| formula | space group | functional | remark | mean atomic volume [A^3/atom] | measured |
|---|---|---|---|---|---|
| LaAgZnAs2 | P3m1 | PET-MAD-S 1.6 (machine-learned potential) | - | 23 | - |
| HfSnO4 | Pmn21 | DFT-PBEsol | - | 12 | - |
| Fe3Ni2 | Immm | MEAM (force field) | doubtful: it relaxed to a cell whose proportions differ from the given one's by over 8% | 12 | - |
| In6Se5S | Cm | SevenNet-l3i5+D3(BJ) (machine-learned potential) | - | 29 | - |
| Li4SeS | P4/mmm | DFT-PBE | - | 17 | - |
| PbCdSSe | P63mc | DFT-r2SCAN | - | 29 | - |
| In6P3SbAs2 | P31m | r²SCAN+rVV10 | - | 28 | - |
| IrCuAl4 | I422 | DFT-PBE | - | 15 | - |
| spinel magnesium gallium oxide | - | PBE+D3(BJ) | - | 11 | - |
| K2PbSiTe4 | C2/m | PET-MAD-S 1.6 (machine-learned potential) | - | 34 | - |
| Ge2BiSbTe5 | Cm | DFT-PBE | - | 33 | - |
| B3 aluminum monophosphide | - | DFT-r2SCAN | - | 20 | - |
| zircon-type hafnium(IV) silicate | - | PET-OMat-S (machine-learned potential) | - | 11 | volume 10.73 Å³/atom (diffraction) |
| KTaO3 | P4mm | SevenNet-l3i5 (machine-learned potential) | - | 13 | KTaO3 (Pm-3m): volume 12.69 Å³/atom (298 K, diffraction) |
| Bi3SbSe3Te3 | Cm | PBE+D3 | - | 32 | - |
| InGaBAl3P6 | Cm | PET-OMat-S (machine-learned potential) | - | 20 | - |